DFT (r2SCAN) run on nickel aluminum titanium oxide (NiAl6TiO12) (R3) finished: volume = 8.9 Å³ per atom
DFT (r2SCAN) run on calcium sulfate (Cmcm) finished: volume = 13.8 Å³ per atom [expt.: volume = 12.71 Å³/atom (diffraction)]
DFT (r2SCAN) run on nickel iron telluride (NiFe8Te8) (Cmm2) finished: volume = 23.2 Å³ per atom
DFT (r2SCAN) run on scandium silicide (Sc5Si3) (P63/mcm) finished: volume = 19.6 Å³ per atom